Calculated properties

- KMo5SeS9 (P-1, triclinic): revTPSS formation energy -0.8 eV/atom
- magnesium antimonate (P321, trigonal): r2SCAN+rVV10 modulus of rigidity (G) 86 GPa, modulus of elasticity 218 GPa
- Mo15N16(24-1) slab (Cm, monoclinic): the study of adsorption in HSE06+D4 (starting from r2SCAN's structures) (remark: on one of two sides that nearly tie) HSE06-D4 Ead of H -1.04 eV
- NaBa8Cu3(AsO4)7(SO4) (P1, triclinic): r2SCAN+U volume per atom 17 Å³/atom
- KSi2As2 (Immm): HSE06 calculated band gap Eg 1.3 eV
- CdZnO(OH)F (R-3m): HSE06+D3 volume per atom 11 Å³/atom
- alpha-TeO2 (P41212): DD-r2SCANH with spin-orbit coupling calculated band gap Eg 4.7 eV [measured: optical gap = 3.75 eV (α)]
- LiGeO2F (Pm, monoclinic): r2SCAN modulus of rigidity (G) 95 GPa, modulus of elasticity 237 GPa
- Sc2Ta3Hg2C4(0001) slab (P-3m1, trigonal): PET-MAD, on structures that it relaxed and DFT didn't (remark: on (0001), nearest to Hg) activation energy for dissociative chemisorption of H2O(g) (ML potential energies and geometries) 1.21 eV, dissociation barrier of adsorbed H2O (MLIP, on MLIP-relaxed structures) 1.45 eV, transition-state energy for H2O dissociation (MLIP energies and geometries) 1.21 eV
- 1T-platinum ditelluride: r2SCAN+D4 exfoliation energy 23.2 meV Å⁻², non-dispersion part of the exfoliation energy 6 meV Å⁻²
- Ag2Mg2AlV3O12 (Cc, monoclinic): PBEsol modulus of rigidity (G) 38 GPa, modulus of elasticity 104 GPa
- CsSc8Ge2S8 (P2/m, monoclinic): r2SCAN surface energy γ of the lowest-energy face in its most stable termination 0.19 J m-2, work function Φ for the most stable facet and termination 1.33 eV
- BeCdSn2P4 (I-4, tetragonal): HSE06 with spin-orbit coupling where it matters, averaged at 300 K, over all directions average hole effective mass (HSE06) 0.42 mₑ
- Be2GeSiAs4 (I-4): r2SCAN+rVV10 D_calc 4.53 g/cm^3, formation energy with respect to competing phases 0 meV per atom, atomisation energy per atom 3.88 eV/atom
- CsCuS4 (P212121): HSE06 volume per atom 28 Å³/atom [measured: volume = 25.62 Å³/atom (diffraction)]
- tetragonal copper cadmium germanium selenide: HSE06 with spin-orbit coupling calculated band gap Eg 0.8 eV [measured: optical gap = 1.2 eV (taken as a direct gap, at 300 K, from a Tauc plot of absorption, on a single crystal)]
- Tl3Ga3SiSe8 (P-42c): r2SCAN+rVV10 net spin moment 0.0 μB/atom
- RbGaSe3 (P2_1/c, monoclinic): r2SCAN+rVV10 D_calc 4.30 g/cm^3, formation energy with respect to competing phases 29 meV per atom, atomisation energy per atom 3.28 eV/atom
- BaAg2GeS4 (I-42m, tetragonal): HSE06 calculated band gap Eg 1.7 eV [measured: band gap = 2.02 eV (tetragonal)]
- RbTa3O7(O2) (C2/m, monoclinic), (100)-oriented surface: r2SCAN semilocal ionization energy 4.59 eV, χ (semilocal DFT) 1.67 eV
- InGaO2 (R-3m), (0001) surface: r2SCAN workfunction 4.0 eV
- AlTi4N4 (P6_3/mmc, hexagonal): r2SCAN volume per atom 10 Å³/atom
- Y6Mg23 (Fm-3m, cubic): BEEF-vdW volume per atom 25 Å³/atom
- Zr2CdB3 (P-3m1, trigonal): r2SCAN B0 152 GPa